According to PW91, F_O (site 4 of 4) in Mg3ZnO4 in No. 25 (1/16 substitution) (remark: doubtful: it includes the strain energy of another functional's geometry) has a substitution energy E_sub of 0.49 eV.
At the GGA-PBE level, a (010)-oriented surface of orthorhombic LaTaO4 (22.5 Å thin film) shows an ionization energy of 6.09 eV.
At the PBE+D3(BJ) level, SnGeS2Se2 in P2/m shows a V/N of 22.2 A^3/atom.
According to r2SCAN+D3(BJ), a sheet of SnPt2S2Se4 in C2 (1 layer) has a m_h* (harmonic average over directions) of 1.007 mₑ.
According to HSE06 hybrid DFT, a sheet of Hf4Se3STe4 (remark: doubtful: the step to a band edge, which was taken from another method's bands, may not hold here) has a calculated electronic band gap of 0.26 eV.
According to GGA-PBEsol, Fe2CoNi in No. 47 has a lattice parameter a of 2.475 angstrom, a unit cell dimension b of 3.487 angstrom, a lattice parameter c of 4.986 angstrom, a D_calc of 8.849 g cm⁻³, an average nearest-neighbor distance of 2.472 angstrom and a minimum distance between any two atoms of 2.472 angstrom.
According to revTPSS, chalcopyrite AgInTe2 (remark: doubtful: it includes the strain energy of another functional's geometry) has a formation enthalpy of -0.18 eV/atom. As measured, it has a formation enthalpy of -115.1 kJ/mol (powder, 298 K, solid-state EMF at 420-489 K).
According to PBE+D3(BJ), a neutral Se-on-S antisite (site 9 of 9) in Hf5S9Se in P3m1 (45-atom cell, from the pure elements) has a formation enthalpy of 0.57 eV.
At the GGA-PBE level, the (001) surface of B20 MnSi in P213 (9.0 Å film) shows an average nearest-neighbor distance of 2.341 angstrom, a geometric slab thickness excluding atomic radii of 7.636 angstrom and a minimum distance between any two atoms of 2.301 angstrom.
According to MACE-MPA-0+D3(BJ) (machine-learned potential), a (010)-oriented surface of Nb2O5 in No. 59 (6.4 Å thin film) has a surface formation energy of 0.91 J/m2.
According to vdW-DF-cx, a sheet of LaI3 in R-3 (1 layer) has an ionization energy of 6.75 eV.
According to MACE-MPA-0 (machine-learned potential), GaAlSbBi in No. 160 has a formation enthalpy of -0.06 eV/atom.
At the PET-MAD-S 1.6 (machine-learned potential) level, Sr2Ca2SiGe in No. 31 shows a minimum optical phonon frequency ω_min at the Γ point (imaginary modes negative) of 76.13 cm^-1.
At the GGA-PBEsol level, TiMoRe2 in No. 225 shows a DOS within ~0.2 eV of E_F of 0.396 states/eV per atom and an avg. Fermi velocity v_F of 4.124 10⁵ m/s.
At the GGA-PBEsol level, Co2ZrSi2 in No. 139 shows a DOS within ~0.2 eV of E_F of 0.494 states/eV per atom.
According to r2SCAN meta-GGA, Sb_Ge in chalcopyrite MgGeP2 (1/8 substitution) has a calculated largest eigenvalue gap in the neighborhood of the Fermi level of 1.233 eV and a calculated highest occupied to lowest unoccupied eigenvalue gap of 0.000 eV. When undoped MgGeP2 (sphalerite, F-43m) is measured, the band gap is 2.0 eV.
According to PET-OMat-S (machine-learned potential), C_N^0 in TiW2CN2 in No. 187 (vs. pure elements, 24 atoms/cell) has a formation enthalpy of 1.41 eV.
According to GGA-PBEsol, Mg_i^0 in Mg2Zn2S3Se in No. 156 (vs. pure elements, 32 atoms/cell) has a formation enthalpy of 1.07 eV.
According to r2SCAN+D3(BJ), As_Si (site 5 of 5) in Ti8Si7Ge in No. 10 (1/14 substitution) has a DOS within ~0.4 eV of E_F of 0.529 states/eV per atom.
According to r2SCAN+SOC, ZrTi3Si8 in No. 38 has a DOS within ~0.4 eV of E_F of 0.265 states/eV per atom.
According to GGA-PBE, F_O in ZrO2 in No. 68 (+1.5% equibiaxial strain parallel to (110), F doping level 6.25%) (remark: doubtful: the moment doesn't fit the electron count, so bands are partly filled on this k-mesh) has a total spin magnetic moment of the cell of 0.643 μ_B and a largest local magnetic moment (spin contribution) of 0.064 μ_B.
According to GGA-PBEsol, Nb substituting for Zr in reidite (ZrSiO4) in I41/a (1 in 4) has a total spin magnetic moment of the cell of 1 μ_B and a largest local magnetic moment (spin contribution) of 0.781 μ_B.
According to SevenNet-0 (machine-learned potential), Vac_Si^0 in SiGe7 in No. 111 (32-atom supercell at -1.5% equibiaxial strain parallel to (001), Ge-rich growth conditions) has a formation enthalpy of 0.90 eV.
According to rev-vdW-DF2, Sb2Se2Te in No. 160 has a lattice parameter a of 4.145 angstrom and a lattice parameter c of 29.05 angstrom. Measurements on it find a = 4.112, c = 29.495 Å (diffraction).
According to GGA-PBE, a (110)-oriented surface of NbNiSi in No. 216 (7.9 Å thin film) has a DOS within ~0.2 eV of E_F of 0.420 states/eV per atom.
According to GGA-PBEsol, a (110)-oriented surface of Hg2SSe in No. 26 (11.0 Å thin film) has an average nearest-neighbor distance of 2.519 angstrom, a geometric slab thickness excluding atomic radii of 9.155 angstrom and a minimum distance between any two atoms of 2.407 angstrom.
According to PBE+D3(BJ), a sheet of VS2 in P-3m1 (1 layer) has a DOS within ~0.2 eV of E_F of 0.777 states/eV per atom.
According to LDA (VWN), a 2D sheet of HfSnS2Se2 in No. 10 (layer count 2) has a DOS within ~0.2 eV of E_F of 0.235 states/eV per atom.
According to MACE-MPA-0 (machine-learned potential), a (001)-oriented surface of orthorhombic NiGe in No. 62 (5.7 Å thin film) has a surface formation energy of 1.21 J/m2.
At the GGA-PBE level, Hg_In in Sc3InN4 in No. 139 (1/4 substitution) (remark: doubtful) shows a total spin magnetic moment of the cell of 0.202 μ_B and a largest local magnetic moment (spin contribution) of 0.033 μ_B.
According to GGA-PBEsol, a (010)-oriented surface of GaAl3As3Sb in No. 8 (10.2 Å thin film) has an EA of 4.52 eV.
At the PET-OMat-S (machine-learned potential) level, In2GaAlSb4 in Cm shows a V/N of 33.2 A^3/atom.